## Si$_4$TaW(010) surface [Cmmm, No. 65], film thickness 11.9 Å
PBEsol results
average distance from each atom to its closest neighbor: 2.560 Å
slab thickness between the outermost nuclei: 10.36 Å
shortest interatomic distance d$_{min}$: 2.534 Å

## cubic SrF2 [Fm-3m], (110) surface, 4.1 Å film
PBEsol results
electron affinity: 1.14 eV

## Ge$_2$S$_5$Sc$_2$ [P$\bar{3}$m1, No. 164], free-standing 2D crystal, 1-layer-thick film
vdW-DF-cx results
computed smallest valence-to-conduction band gap at the same k-point: 1.073 eV

## tetragonal Si$_2$W [I4/mmm, No. 139], gallium atom occupying a silicon lattice site (GaSi), 1 in every 18 substituted
optB88-vdW results
remark: doubtful: it includes the strain energy of another functional's geometry
energy of substitution: 0.27 eV

## ordered ZnS$_{0.5}$Te$_{0.5}$(11$\bar{2}$0) surface [R3m, No. 160], film thickness 6.1 Å
HSE06@PBE results
computed smallest valence-to-conduction band gap at the same k-point: 2.750 eV

## ordered ZnSe$_{0.5}$Te$_{0.5}$ [R3m, No. 160], neutral tellurium-on-selenium antisite (TeSe), 28-atom supercell under +0.5% (0001) biaxial strain ({111} of the parent cubic lattice), pure-element chemical potentials
LDA results
formation energy: 0.36 eV

## InS [P6$_3$/mmc, No. 194]
HSE06@PBE results
computed bandgap energy: 1.53 eV
expt.: InS (orthorhombic, Pnnm): band gap = 2.07 eV (4.2 K)

## AlO$_4$ScZn(11$\bar{2}$0) surface [R3m, No. 160], film thickness 4.9 Å
PBE results
IP: 5.83 eV

## LiH [Fm-3m], neutral Li vacancy, 54-atom cell, Li-rich
PBE results
formation energy: 3.11 eV

## CaCl2, (111) film, about 8 Å thick, with I for the outermost Cl
HSE06@PBE results
IP: 7.74 eV

## AlN$_4$PSc$_2$Y$_2$(010) surface [Imm2, No. 44], film thickness 9.1 Å
PBEsol results
WF: 2.76 eV

## IrSi$_2$Ti, thin (100)-oriented layer, film thickness ~8 Å, plane indexed on the ordered lattice
PBE results
WF: 4.68 eV

## AlCr3O4Cl4, freestanding sheet
HSE06 results
computed largest eigenvalue gap in the neighborhood of the Fermi level: 3.604 eV
computed energy of the lowest unoccupied state relative to the highest occupied state: 3.604 eV
largest local spin magnetic moment μ$_{spin}$: 2.933 μB

## GeSiTi [F222, No. 22], arsenic atom occupying a silicon lattice site (AsSi), 1 in every 12 substituted
r²SCAN+SOC results
electronic DOS in a window of about ±0.4 eV centered on the Fermi energy: 0.328 states/eV per atom

## Al$_2$AsO$_8$P [I$\bar{4}$, No. 82]
MACE-MPA-0+D3(BJ) (machine-learned potential) results
θ$_D$^el: 363.0 K

## rock-salt PbSe(001) surface [Fm$\bar{3}$m, No. 225], film thickness 9.2 Å
PBE results
IP: 4.55 eV

## ordered Hf$_{0.5}$Ti$_{0.5}$Ge(010) surface [Amm2, No. 38], film thickness 5.7 Å
AM05 results
WF: 3.75 eV

## W3MoSe4Te4 [Pm], Sb substituting for W (next to 4 Se, 2 Te and 2 W), 1 in 6
LDA results
remark: doubtful: it includes the strain energy of another functional's geometry
energy of substitution: 2.56 eV

## MgN$_2$Ru(11$\bar{2}$0) surface [R3m, No. 160], film thickness 4.9 Å
PBEsol results
electronic DOS in a window of about ±0.2 eV centered on the Fermi energy: 0.764 states/eV per atom

## β-Ga$_2$Se$_3$(010) surface, film thickness 5.8 Å
PET-OMAD-S (machine-learned potential) results
γ$_{surf}$: 0.35 J/m²

## Hg$_3$S$_2$Se$_3$TeZn$_3$ [P31m, No. 157]
r²SCAN+rVV10 results
cell volume per atom: 25.3 Å^3/atom

## AgAuK$_2$O$_4$ [P$\bar{1}$, No. 2]
SevenNet-l3i5+D3(BJ) (machine-learned potential) results
θ$_D$^el: 272.6 K

## Cs$_2$FH [R$\bar{3}$m, No. 166]
PET-MAD-S 1.6 (machine-learned potential) results
lowest optical phonon frequency at Γ (imaginary shown as negative): 45.63 1/cm

## Cu$_2$Ge$_2$La(100) surface [I4/mmm, No. 139], film thickness 6.4 Å
PBE results
electronic DOS in a window of about ±0.2 eV centered on the Fermi energy: 0.573 states/eV per atom

## RhCo [P-6m2], (11-20) surface, 9.3 Å film
PBE results
electronic DOS in a window of about ±0.2 eV centered on the Fermi energy: 1.275 states/eV per atom
near-E$_F$ spin polarization: -41.69 %
largest local spin magnetic moment μ$_{spin}$: 2.071 μB

## ordered PbS$_{0.5}$Se$_{0.5}$ [R$\bar{3}$m, No. 166], arsenic atom occupying a selenium lattice site (AsSe), 1 in every 7 substituted
PBE results
energy of substitution: 1.37 eV

## Cd$_3$SSe$_2$ [P3m1, No. 156], neutral cadmium-site vacancy (VCd) (site 3 of 6), 36-atom supercell, referenced to the pure elements
PET-OMat-S (machine-learned potential) results
formation energy: 3.54 eV

## Bi$_2$GeSb$_2$Te$_7$ [P3m1, No. 156]
rev-vdW-DF2 results
heat of formation: -0.16 eV per atom

## Li$_2$NbO$_6$Ta [Amm2, No. 38]
HSE06@PBE results
computed smallest valence-to-conduction band gap at the same k-point: 5.401 eV

## TaNbN2 [Imm2], (100) surface, 8.8 Å film
PBEsol results
average distance from each atom to its closest neighbor: 2.140 Å
slab thickness between the outermost nuclei: 7.183 Å
shortest interatomic distance d$_{min}$: 2.037 Å

## rutile GeO$_2$ [P4$_2$/mnm, No. 136], iron atom occupying a germanium lattice site (FeGe), 12.5% Fe-doped
HSE06 results
computed largest eigenvalue gap in the neighborhood of the Fermi level: 2.096 eV
computed energy of the lowest unoccupied state relative to the highest occupied state: 2.096 eV
net magnetic moment of the simulation cell (spin only): 2 μB
largest local spin magnetic moment μ$_{spin}$: 1.751 μB
expt.: undoped GeO2 (rutile, P42/mnm): band gap = 4.68 eV (10 K, optical absorption)

## ordered Ga$_{0.5}$Al$_{0.5}$N [Pmc2$_1$, No. 26]
PBE0@PBE results
computed bandgap energy: 5.02 eV